First-principles data

InGaAsSb (space group P3m1), (11-20) surface, 6.4 Å film
functional: B3LYP
electron affinity χ: 3.88 eV

Hg4ZnSe5 (space group #8), neutral Se-site vacancy (site 3 of 5), 30-atom supercell
functional: PBE0
calculated largest eigenvalue gap in the neighborhood of the Fermi level: 1.167 eV
calculated energy gap between occupied and unoccupied states: 1.167 eV

Pt2Ga3(0001) surface (space group #164), d_slab = 15.6 Å
functional: WC
density of states N(E) averaged over approximately EF ± 0.2 eV: 0.208 states/eV per atom

η-AuSn4(0 0 1) surface (space group #68), d_slab = 13.0 Å
functional: DFT-r2SCAN
average nearest-neighbor distance: 2.785 Å
film thickness t from the outermost nuclear positions: 11.63 Å
shortest interatomic distance d_min: 2.714 Å

GaS, 2D form
functional: DFT-r2SCAN
electron affinity χ: 3.70 eV

Re3Te2Se2Br (space group #2), 2D form, 1 monolayer
functional: PBE+D3(BJ)
E_f: -0.22 eV atom⁻¹

RbInTe2, (101) surface slab, thickness of about 8 Å, with substitution of the outermost Rb by K
functional: rVV10
calculated smallest direct gap: 1.434 eV

zinc-blende ZnSe(1 1 0) surface, d_slab = 10.1 Å
functional: DFT-PBEsol
ionization potential (IP): 5.67 eV
lab value: ionisation energy 6.82 eV ((110) face)

In2Al2N3P (space group Cm), (010) surface, 7.0 Å film
functional: DFT-PBEsol
calculated smallest direct gap: 1.068 eV

Mn2SiGe (space group #4)
functional: DFT (LDA)
density of states N(E) averaged over approximately EF ± 0.2 eV: 0.828 states/eV per atom
DOS spin polarization near EF: -29.07 %
highest spin magnetic moment among all atomic sites: 0.960 μB

stannite-type Cu2CdSnS4, neutral Cd antisite on the S site, 32-atom supercell, referenced to the pure elements
functional: r2SCAN+rVV10
defect formation enthalpy ΔHf: 2.73 eV

zinc-blende GaP (space group F-43m)
functional: DFT-PBE
unit cell dimension a: 5.506 Å
volumetric mass density: 4.008 g/cc
average nearest-neighbor distance: 2.384 Å
average nearest-neighbor distance around P (CN = 4): 2.384 Å
lab value: a = 5.45 Å (300 K), density 4.13 g/cm³ (zincblende, 300 K)

PbZrTe3 (space group #160), neutral Te-site vacancy (site 3 of 3), 35-atom supercell, referenced to the pure elements
functional: rev-vdW-DF2
defect formation enthalpy ΔHf: 0.87 eV

TiSnSi8C10 (space group #6)
functional: mBJ
conduction-band effective mass: 0.57 m_e

CsCl-type RuTi
functional: DFT-PBE
volume: 14.6 Å3/atom
lab value: volume 14.47 Å³/atom (diffraction)

Ti3F6Br4Cl2 (space group #12)
functional: optB88-vdW
directional harmonic mean hole mass ⟨1/mh*⟩⁻¹: 1.420 m_e

HfZrTaSe6, substitutional Sb impurity at the Se site (next to 2 Ta and 1 Zr) in a sheet, 1 of 18 replaced
functional: DFT-r2SCAN
vacuum work function: 5.01 eV

InGa3Se4 (space group #156), neutral Se-site vacancy (site 2 of 4), 32-atom supercell, referenced to the pure elements
functional: optB88-vdW
remark: doubtful: it includes the strain energy of another functional's geometry
defect formation enthalpy ΔHf: 2.82 eV

MoWSe4 (space group #187), substitutional Bi impurity at the Se site (next to 3 Mo), 1 of 16 replaced
functional: MACE-MPA-0+D3(BJ) (machine-learned potential)
ΔE_sub: 1.74 eV

rock-salt VC(0 0 1) surface (space group #225), d_slab = 18.5 Å
functional: DFT-PBEsol
average nearest-neighbor distance: 2.020 Å
film thickness t from the outermost nuclear positions: 16.59 Å
shortest interatomic distance d_min: 1.920 Å

Ta2NbN3(10-10) surface (space group #190), d_slab = 9.1 Å
functional: DFT-r2SCAN
density of states N(E) averaged over approximately EF ± 0.2 eV: 0.374 states/eV per atom

HfZrAs4(1 0 0) surface (space group #31), d_slab = 3.6 Å
functional: MACE-MPA-0 (machine-learned potential)
surface energy γ: 0.94 J m⁻²

TiSnSSe3, substitutional P impurity at the S site in a sheet, 1 of 6 replaced
functional: DFT-PBEsol
remark: doubtful
vacuum work function: 5.88 eV

PtAuIn4(11-20) surface (space group #166), d_slab = 9.3 Å
functional: DFT-PBE
remark: doubtful
density of states N(E) averaged over approximately EF ± 0.2 eV: 0.523 states/eV per atom